First-principles data

| formula | symmetry | method | electron MFP for e-ph scattering ℓe-ph(300 K) [nm] | phonon-limited electrical resistivity at room temperature [uOhm cm] | experiment |
|---|---|---|---|---|---|
| CsCl-type ZnGd | - | phonons alone in PBEsol, with the spins held in order, at 300 K | 5.3 | 31.01 | - |
| RhFe₈ | I4/mmm, No. 139 | phonons alone in PBEsol, with the spins held in order, at 300 K | 8.6 | 9.39 | - |
| Ni14AlSi | P4/mmm | phonons alone in PBEsol, with the spins held in order, at 300 K | 18.9 | 8.19 | - |
| Fe2Co3Al | Cmmm | phonons alone in PBEsol, with the spins held in order, at 300 K | 26.9 | 5.48 | - |
| Co₈Mn | I4/mmm, No. 139 | phonons alone in PBEsol, with the spins held in order, at 300 K | 17.9 | 8.08 | - |
| TaMnCo4 | F-43m | phonons alone in PBEsol, with the spins held in order, at 300 K | 5.7 | 32.44 | - |
| Co₃FeYB | P6/mmm, No. 191 | phonons alone in PBEsol, with the spins held in order, at 300 K | 2.25 | 141.67 | - |
| L21 GaFeCo₂ | - | phonons alone in PBEsol, with the spins held in order, at 300 K | 22.1 | 6.09 | resistivity 20 μΩ cm (polycrystal, 295 K, DC four-terminal) |
| Y2Fe12Co5 | R-3m | phonons alone in PBEsol, with the spins held in order, at 300 K | 3.6 | 94.09 | - |
| Ni₇Ge | Fm3̄m, No. 225 | phonons alone in PBEsol, with the spins held in order, at 300 K | 22.9 | 9.25 | - |
| Co₃Fe₁₃ | P4/mmm, No. 123 | phonons alone in PBEsol, with the spins held in order, at 300 K | 15.4 | 7.07 | - |